Computed values

In experiments on ZnCu2GeS4 (Pmn21), the band gap is 2.02 eV (300 K, polarized absorption). We ran HSE06 hybrid DFT on ZnCu2GeS4 in #1 and found that its calculated band gap is 1.63 eV.

When CdMg4S4Te in #87 is calculated with r2SCAN meta-GGA, the density is 3.884 g/cm³, the mean distance to the nearest neighbour is 2.566 Å, the lattice constant a is 8.557 Å, the lattice constant c is 5.436 Å and the mean distance from the Mg site to its 6 nearest neighbours is 2.697 Å.

We ran MS-B86bl on Nb2Sn3S3Se7 in P3m1 (remark: doubtful: it includes the strain energy of another functional's geometry) and found that its energy of formation is -0.44 eV per atom.

When BiAlSiS in #156 is calculated with rev-vdW-DF2, the energy of formation is -0.30 eV per atom.